Computed values

When zinc-blende HfC in F-43m is calculated with SevenNet-l3i5 (machine-learned potential), the bulk modulus is 156 GPa. In experiments on HfC (Fm-3m), the bulk modulus is 242 GPa (room-temperature experiment of Brown et al. 1966). When AlAsO4 in P3121 (on the lattice of AlPO4) is calculated with HSE06@PBE, the calculated smallest direct gap is 6.136 eV. When SrC2-II in C2/c (-3% uniaxial strain along [001]) is calculated with rSCAN, the mean electron mass is 0.51 electron masses. When trigonal Mg2Cd2Se3Te in P3m1 (+1.2% biaxial strain parallel to (0001)) is calculated with PBE, the calculated smallest direct gap is 0.953 eV. When cubic ScHF in F-43m is calculated with SevenNet-0 (machine-learned potential) (remark: without LO-TO splitting), the top optical phonon is 542 cm⁻¹. We ran GW (G₀W₀@PBE) on aluminum antimonide (AlSb) (+2% biaxial strain parallel to (001)) and found that its calculated smallest direct gap is 1.847 eV. In experiments on unstrained AlSb (zincblende, F-43m), the smallest direct gap is 2.3 eV (295 K, critical point E0, electroreflectance). We ran GW (G₀W₀@PBE) on trigonal Ga4SeS3 in P3m1 (-2.4% biaxial strain parallel to (0001)) and found that its calculated band gap is 2.42 eV. We ran GW (G₀W₀@PBEsol) on trigonal PbSiC2 in P3m1 (constrained to the SnSiC2 lattice) and found that its calculated smallest direct gap is 1.905 eV. When aluminum nitride (AlN) is calculated with HSE06, the calculated band gap is 5.40 eV. As measured, it has a band gap of 6.2 eV (2H, direct). We ran rev-vdW-DF2 on MnPS3 in C2/m (+2.4% biaxial strain in the (001) plane, other dimensions held) and found that its calculated band gap is 1.06 eV. Measurements on unstrained MnPS3 (C2/m) find an optical gap of 2.94 eV (with localised transitions between d levels at lower energies, at 5 K). We ran HSE06 on tetragonal potassium niobium oxide (KNbO3) in P4mm (-1.5% [110] uniaxial strain) and found that its calculated band gap is 2.94 eV. When trigonal ZrSiC2 in P3m1 is calculated with PBE, the shear modulus (Hill average) is 32.16 GPa, the Young's modulus (Hill average) is 90.38 GPa, the elastic constant C11 is 270.1 GPa, the elastic constant C12 is 90.74 GPa and the elastic constant C13 is 97.19 GPa. We ran PBEsol on monoclinic Hf2ZrTiO8 in P2 (+1.6% [001] uniaxial strain, lateral dimensions fixed) and found that its mean electron mass is 0.87 electron masses. We ran rev-vdW-DF2 on orthorhombic bromine trifluoride (BrF3) in Cmc2_1 and found that its hole mass (harmonic mean over directions) is 1.921 m_e. When rhombohedral zinc silicon nitride (ZnSiN2) in R3m (-0.8% biaxial strain parallel to (0001)) is calculated with PBE, the calculated band gap is 0.65 eV. We ran PBE+U on CsBe3MnF9 in P-6c2 and found that its largest spin moment on one atom is 4.690 μB.